Simulation summary

Compound  Space group  Case  Functional  Remark  Result  experiment
tetragonal ordered ZnS₀.₅Se₀.₅  P4/nmm  -  DFT-PBEsol  -  mean atomic volume 17.1 Å^3/atom  -
cubic Ga₂IrLi  Fm3̄m  -  DFT-PBEsol  without LO-TO splitting  top zone-centre optical mode 384 cm-1  -
Bi2Te3  -  sheet  PBEsol+D3  doubtful  hole eff. mass (directional harmonic avg.) 0.643 m_e  -
orthorhombic Ni₄RuSi₁₀  Immm  -  PET-OMat-S (machine-learned potential)  -  lowest optical-branch frequency at the BZ center (negative for an imaginary mode) 81.59 cm-1  -
MgZnO2  R-3m  -  DFT-r2SCAN  -  calculated energy gap 3.09 eV  MgZnO2 (alloy, P63mc): band gap = 4.5 eV (film)
cubic strontium titanate  Pm3̄m  under uniaxial strain of -1.2% in the [111] direction  DFT-PBEsol  -  E(ε) − E(0) 1.633 meV per atom; stress along the uniaxial loading direction (positive for tension) -3.470 GPa  -
Y2TaNO8  Cm  -  MACE-MPA-0 (machine-learned potential)  -  mean atomic volume 12.9 Å^3/atom  -
rhombohedral LiO₆Os₂Rb₂  R3̄  -  rSCAN  -  maximum local spin moment 0.427 Bohr magnetons  -